Simulation summary

Pd5Ti3 [P4/mmm]
functional: HSE12s+SOC
density of states within about 0.2 eV of the Fermi level: 0.493 states/eV per atom

PdY3Zn2 [P4/mmm]
functional: GGA-PBEsol
density of states within about 0.2 eV of the Fermi level: 0.688 states/eV per atom

Li7Nb [Fm-3m]
functional: HISS
remark: doubtful: a missing or small moment may come from starting with too little spin, or none
density of states within about 0.2 eV of the Fermi level: 0.930 states/eV per atom

BiGaSe [R-3m]
functional: rev-vdW-DF2
density of states within about 0.2 eV of the Fermi level: 0.430 states/eV per atom

CoCuY2 [P4/mmm]
functional: r2SCAN meta-GGA
remark: not the ground state
density of states within about 0.2 eV of the Fermi level: 0.631 states/eV per atom
mean Fermi velocity: 5.105 10⁵ m/s
spin polarisation near the Fermi level: 9.80 %
shear modulus (Hill average): 40.04 GPa
Young's modulus (Hill average): 101.8 GPa
elastic constant C11: 129.0 GPa

Co4Rh [I4/m]
functional: rVV10+SOC
density of states within about 0.2 eV of the Fermi level: 1.349 states/eV per atom
largest spin moment on one atom: 1.686 μB
largest orbital moment on one atom, in size: 0.074 μB

ReCoIn [I4mm], on the lattice of MnCoIn
functional: DFT-LDA
density of states within about 0.2 eV of the Fermi level: 0.983 states/eV per atom
mean Fermi velocity: 2.688 10⁵ m/s

LaMn2Sn2 [I4/mmm]
functional: HISS
density of states within about 0.2 eV of the Fermi level: 0.433 states/eV per atom
largest spin moment on one atom: 4.206 μB

CaGa2PdZn [I-4m2], at 2.5 GPa
functional: mTASK
density of states within about 0.2 eV of the Fermi level: 0.382 states/eV per atom

β-MoNi4, +1.5% uniaxial strain along [110], other dimensions held
functional: GGA-PBEsol
density of states within about 0.2 eV of the Fermi level: 1.034 states/eV per atom
energy relative to the unstrained cell: 2.733 meV/atom
uniaxial stress, positive in tension: 5.505 GPa

CdO [Fm-3m], -4.5% uniaxial strain along [001]
functional: optB88-vdW
density of states within about 0.2 eV of the Fermi level: 0.148 states/eV per atom
energy relative to the unstrained cell: 13.67 meV/atom
uniaxial stress, positive in tension: -7.488 GPa

FeLaRuSi2 [I-4m2]
functional: HSE06 hybrid DFT
density of states within about 0.2 eV of the Fermi level: 0.277 states/eV per atom
shear modulus (Hill average): 84.78 GPa
Young's modulus (Hill average): 205.5 GPa
elastic constant C11: 283.6 GPa
elastic constant C12: 94.76 GPa
elastic constant C13: 56.40 GPa

NbSe2Te2V [P-6m2]
functional: rev-vdW-DF2
density of states within about 0.2 eV of the Fermi level: 0.758 states/eV per atom
spin polarisation near the Fermi level: 4.41 %
largest spin moment on one atom: 0.849 μB

TaPt3 [Pm-3m], +2% biaxial strain in the (110) plane, other dimensions held
functional: TM
density of states within about 0.2 eV of the Fermi level: 1.310 states/eV per atom
mean Fermi velocity: 2.409 10⁵ m/s
energy relative to the unstrained cell: 23.06 meV/atom
mean in-plane stress, positive in tension: 11.34 GPa

Mg3In2Sn3 [Immm]
functional: r2SCAN meta-GGA
density of states within about 0.2 eV of the Fermi level: 0.386 states/eV per atom

Ti2TaCu6 [P6/mmm]
functional: r2SCAN meta-GGA
density of states within about 0.2 eV of the Fermi level: 0.473 states/eV per atom

Ge2Mn2Yb [I4/mmm]
functional: r2SCAN+rVV10
remark: not the ground state; 4f moments left out
density of states within about 0.2 eV of the Fermi level: 0.400 states/eV per atom
spin polarisation near the Fermi level: 1.95 %
largest spin moment on one atom: 3.834 μB
expt.: ordered moment 3.03 μB (for Mn, at 10 K, by neutron diffraction, on a powder)

PdIr2Si2 [P-3m1]
functional: HSE06 hybrid DFT
density of states within about 0.2 eV of the Fermi level: 0.389 states/eV per atom
shear modulus (Hill average): 40.93 GPa
Young's modulus (Hill average): 115.5 GPa
elastic constant C11: 335.9 GPa
elastic constant C12: 213.2 GPa
elastic constant C13: 181.6 GPa

NbSe [P63/mmc], on the lattice of NbS
functional: r2SCAN+rVV10
density of states within about 0.2 eV of the Fermi level: 0.591 states/eV per atom
mean Fermi velocity: 5.642 10⁵ m/s

CoMo5Pd3Pt [Pmm2], on the lattice of Cu5CoPd3Pt
functional: r2SCAN meta-GGA
density of states within about 0.2 eV of the Fermi level: 0.800 states/eV per atom
spin polarisation near the Fermi level: 9.22 %
largest spin moment on one atom: 1.208 μB

AlAu2BaGa [Pmm2], +2.4% shear strain between [010] and [001]
functional: r2SCAN meta-GGA
density of states within about 0.2 eV of the Fermi level: 0.555 states/eV per atom
energy relative to the unstrained cell: 1.124 meV/atom
shear stress: 0.643 GPa

Co5Ga2Mn [I4/mmm]
functional: GGA-PBEsol
density of states within about 0.2 eV of the Fermi level: 0.827 states/eV per atom
spin polarisation near the Fermi level: -39.26 %
largest spin moment on one atom: 2.827 μB
magnetocrystalline anisotropy (positive for an easy axis): -0.027 meV/atom
magnetocrystalline anisotropy per volume (positive for an easy axis): -0.384 MJ/m³
orbital moment of the most magnetic element: 0.013 μB

HfPdSb [P-62m]
functional: TM
density of states within about 0.2 eV of the Fermi level: 0.744 states/eV per atom

inverse Heusler CoMn2Si
functional: WC
density of states within about 0.2 eV of the Fermi level: 0.753 states/eV per atom
mean Fermi velocity: 1.395 10⁵ m/s
spin polarisation near the Fermi level: 98.28 %
largest spin moment on one atom: 2.463 μB

TaS2 [R-3m], -1% uniaxial strain along [11-20]
functional: HSE06+D3(BJ)
density of states within about 0.2 eV of the Fermi level: 0.379 states/eV per atom
mean Fermi velocity: 6.820 10⁵ m/s

Co5Ge [Cmmm]
functional: DFT-LDA
density of states within about 0.2 eV of the Fermi level: 1.357 states/eV per atom
spin polarisation near the Fermi level: -18.37 %
largest spin moment on one atom: 1.172 μB

Au5CaSi2 [Immm]
functional: r2SCAN+SOC
density of states within about 0.2 eV of the Fermi level: 0.300 states/eV per atom

AgAu8 [I4/mmm], +1% uniaxial strain along [110], other dimensions held
functional: GGA-PBEsol
remark: doubtful
density of states within about 0.2 eV of the Fermi level: 0.253 states/eV per atom

VCr2InB4 [Pmmm]
functional: vdW-DF2
density of states within about 0.2 eV of the Fermi level: 0.535 states/eV per atom

CaLaPd2As2 [P-3m1], -2.25% biaxial strain in the (0001) plane, other dimensions held
functional: BEEF-vdW
density of states within about 0.2 eV of the Fermi level: 0.241 states/eV per atom

CaCu2Sn2 [P4/nmm]
functional: r2SCAN meta-GGA
density of states within about 0.2 eV of the Fermi level: 0.380 states/eV per atom
energy relative to the C2/m structure: 32.94 meV/atom

CuSbSr [P4/nmm], on the lattice of SrCuBi
functional: MS-B86bl
density of states within about 0.2 eV of the Fermi level: 0.136 states/eV per atom